Computed values

CoCl2, sheet, +1.2% biaxial strain in its plane by HSE → VBM depth below vacuum 8.21 eV
Mo4SSe7 in P3m1, +2% biaxial strain in the (0001) plane by PET-MAD-S 1.6+D3(BJ) (machine-learned potential) → average volume per atom 21.0 Å3/atom
ordered BaZr0.5Ti0.5O3 in No. 225, +1.6% isotropic strain within the (110) plane by r²SCAN → average volume per atom 14.0 Å3/atom
YSmCuO4 in I4mm by GGA-PBE → crystal density 6.747 g/cc, mean nearest-neighbour (NN) spacing 2.133 Å, length of lattice vector a 3.900 Å, unit-cell parameter c 11.87 Å, mean bond length between the Y site and its 4 nearest neighbours 2.252 Å
FeCoSi4 in No. 166, -2.4% isotropic strain within the (0001) plane by GGA-PBEsol → ε_⊥ (normal to the (0001) plane) 3.012 %
L21 TbAu2In by GGA-PBEsol → length of lattice vector a 6.898 Å, crystal density 13.51 g/cc, mean nearest-neighbour (NN) spacing 2.987 Å; vs experimental value: a = 6.913 Å
Pb3Zr2TiO9 in Pm by r²SCAN → average volume per atom 14.1 Å3/atom
Sr2TiVO6 in No. 123 by SCAN → total magnetic moment per atom 0.10 μB/atom
Hf3Nb2WN6 in No. 65 by GGA-PBE → DOS within ~0.4 eV of E_F 0.441 states/eV per atom
indium monotelluride, sheet, isotropic in-plane strain of +2% by GGA-PBE → lowest zone-center optical phonon frequency (negative if imaginary) 31.00 cm-1
tausonite (strontium titanium oxide), under uniaxial strain of -3% in the [111] direction by GGA-PBEsol → calculated band gap E_g 1.73 eV; vs experimental value: unstrained SrTiO3 (Pm-3m): band gap = 3.2 eV (298 K)
NaGaSeTe in No. 160, at the lattice parameters of InGaSeTe by rev-vdW-DF2 → DOS within ~0.2 eV of E_F 0.970 states/eV per atom, avg. Fermi velocity v_F 2.754 10⁵ m/s
BaMg2Bi2 in P-3m1, +3% biaxial strain in the (0001) plane by PET-OMAD-S+D3(BJ) (machine-learned potential) → average volume per atom 32.8 Å3/atom; vs experimental value: unstrained BaMg2Bi2 (P-3m1): volume = 33.63 Å³/atom (diffraction)
scandium monoselenide in No. 225, at the lattice parameters of ScS by GGA-PBE (remark: without LO-TO splitting) → maximum zone-center phonon frequency (no LO-TO splitting) 302 cm-1
SnMgO2 in P4mm by MACE-MPA-0 (machine-learned potential) (remark: doubtful: it includes the strain energy of another functional's geometry) → ΔH_f -1.89 eV per atom
La2AuCoSb4 in P-4m2, -0.75% biaxial strain in the (001) plane by PET-OMat-S (machine-learned potential) → average volume per atom 25.6 Å3/atom
GaBN2 in No. 156 by r²SCAN (remark: without LO-TO splitting) → maximum zone-center phonon frequency (no LO-TO splitting) 1056 cm-1
Li2AgVO4 in No. 187 by GGA-PBEsol → average volume per atom 12.0 Å3/atom
SrCeH6 in No. 166, strained +1.12% in shear between [0001] and [1-100] by GGA-PBEsol → largest atomic spin magnetic moment 0.147 Bohr magnetons, E_strain 0.152 meV/atom, shear component of the stress tensor 0.442 GPa
Al4C2Ge in No. 160, under an applied pressure of 6 GPa by GGA-PBE → length of lattice vector a 3.177 Å, unit-cell parameter c 33.15 Å, crystal density 3.518 g/cc, mean nearest-neighbour (NN) spacing 2.101 Å, shortest bond length from C to its first coordination sphere 1.864 Å, longest C bond length in the first coordination shell 2.103 Å
ordered W0.5Mo0.5O3, sheet, isotropic in-plane strain of -0.75% by GGA-PBE → E_strain 1.682 meV/atom, avg. in-plane σ_2D (tension > 0) -1.588 N/m
Hf2TiS6 in C2/m, -2% biaxial strain in the (001) plane by PBE+D3(BJ) → average volume per atom 19.7 Å3/atom
CdMnS2 in No. 156 by DFT-LDA (remark: not the ground state) → ΔH_f -0.59 eV per atom
stishovite (silicon dioxide), under an applied pressure of 4 GPa by GGA-PBEsol → average volume per atom 7.8 Å3/atom; vs experimental value: SiO2 (P42/mnm) at ambient pressure: volume = 7.77 Å³/atom (300 K, diffraction)
CoNiF4 in No. 65 by SevenNet-0 (machine-learned potential) → average volume per atom 11.8 Å3/atom
Ba2ScNbO6 in No. 25, +2.4% isotropic strain within the (010) plane by r²SCAN (remark: doubtful) → m_e* 1.19 m₀
ordered LiTa0.5Nb0.5O3 in No. 148 by PET-OMat-S (machine-learned potential) → modulus of rigidity (Hill average) 96.04 GPa, modulus of elasticity (Hill average) 234.3 GPa, elastic constant C11 252.3 GPa, elastic constant C12 47.43 GPa, elastic constant C13 99.24 GPa, elastic constant C33 267.3 GPa
TeMoO6 in No. 123, under an applied pressure of 2.5 GPa by GGA-PBEsol → average volume per atom 13.3 Å3/atom
La2CoP2Se in P-6m2 by GGA-PBEsol → ΔH_f -0.64 eV per atom
ThIrIn in P-62m by GGA-PBEsol → average volume per atom 22.1 Å3/atom
PbSnAs2 in No. 160, +1.6% isotropic strain within the (0001) plane by optB86b-vdW → calculated band gap E_g 0.00 eV
Na2Cd2CTe in Pmm2 by PET-OMat-S (machine-learned potential) → lowest zone-center optical phonon frequency (negative if imaginary) -35.41 cm-1